Computed values

r2SCAN+rVV10 predicts that wurtz-stannite Cu2MgSiSe4 has a density of 4.74 g/cm³, an energy above competing phases of 22 meV/atom and a cohesive energy of 3.84 eV/atom. As measured, Cu2MgSiSe4 (Pmn21) has a density of 4.676 g/cm³ (orthorhombic, single crystal, calculated from X-ray cell).
r2SCAN+rVV10 predicts that caesium telluride [No. 194] has a magnetic moment of 0.00 μB/atom.
HSE06 predicts that KTlHfO3 [P21/m] has a magnetic moment of 0.00 μB/atom.
r2SCAN+rVV10 predicts that calcium chromite spinel has a volume of 11.6 Å³/atom. Experimentally, CaCr2O4 (Pmmn) has a volume of 11.79 Å³/atom (diffraction).
PBE gives Rb3U3Se2S4 [C2/m] a formation energy of -1.32 eV/atom.
PBE gives MoBe2C2 [No. 194] a formation energy of -0.19 eV/atom.
r2SCAN+U predicts that Li2VTe2O9 [No. 2] has a formation energy of -1.71 eV/atom.
r2SCAN+U+rVV10 predicts that rutile manganese difluoride [No. 136] has a magnetic moment of 0.00 μB/atom.
PBE predicts that Li10Be2O7 [No. 5] has a formation energy of -1.97 eV/atom.
r2SCAN predicts that Rb6AuO2I [No. 225] has a formation energy of -1.05 eV/atom.
HSE06 gives OsAsS [Fdd2] a calculated band gap of 1.55 eV. When OsAsS (P21/c) is measured, the band gap is 1.3 eV.
r2SCAN+rVV10 predicts that Y2SnCl2 [No. 164] has a magnetic moment of 0.00 μB/atom.
r2SCAN gives LuYAl2O6 [P21/m] a formation energy of -3.62 eV/atom.
r2SCAN+rVV10 gives Ag2HgSnS4 [No. 121] a density of 5.66 g/cm³ and a cohesive energy of 3.15 eV/atom. In experiments on Ag2HgSnS4 (orthorhombic), the density is 5.774 g/cm³ (calculated from lattice parameters, X-ray).
HSE06 predicts that CsICl [No. 139] has a calculated band gap of 3.10 eV.
r2SCAN+U gives cerium(III) phosphate [No. 63] (remark: the magnetic order is undecided) a largest atomic moment of 0.95 μB, a magnetisation of 0.00 T and a lead of parallel spins over the best other order of 0.0 meV per magnetic atom.
r2SCAN+U+rVV10 gives TlCrF3 [No. 152] a lead of parallel spins over the best other order of 13 meV per magnetic atom.
r2SCAN predicts that Gd2B3C2 [No. 65] has a largest atomic moment of 6.99 μB, a magnetisation of 0.00 T, a size of the spin polarisation at Fermi level of 0.0 % and a lead of parallel spins over the best other order of -4 meV per magnetic atom.
HSE06 gives calcium peroxide [No. 62] a calculated band gap of 5.10 eV.
HSE06 predicts that SrCaSi2N4 [I-4] has a calculated least direct gap of 5.21 eV.
HSE06 predicts that CsInP2 [C2221] has a calculated least direct gap of 2.58 eV.
r2SCAN predicts that V2WO8 [No. 8] has a volume of 12.9 Å³/atom.
r2SCAN gives WCrPt2 [No. 25] a bulk modulus of 246 GPa.
r2SCAN gives Hg2SbTe [No. 12] a formation energy of -0.05 eV/atom.
r2SCAN+U predicts that Ag3Fe(AsO4)2 [No. 12] has a calculated least direct gap of 1.34 eV.
PBE force theorem, Monte Carlo predicts that Co9P [No. 83] (transition: Curie) has a Curie temperature by the force theorem of 956 K.
r2SCAN gives FeCr5S8 [No. 12] a magnetic moment of 0.86 μB/atom.
HSE06 gives NaLu2NbO6 [No. 146] a volume of 13.0 Å³/atom.
PBE predicts that europium orthosilicate [No. 4] has a volume of 15.4 Å³/atom. In experiments on Eu2SiO4 (Pnma), the volume is 14.10 Å³/atom (diffraction).
r2SCAN+U gives CuMnVO5 [No. 15] a formation energy of -1.82 eV/atom.
r2SCAN+rVV10 predicts that Zr2NBr2 [No. 166] has a calculated band gap of 0.00 eV.
r2SCAN+rVV10 gives SnPO4 [No. 5] a formation energy of -2.15 eV/atom.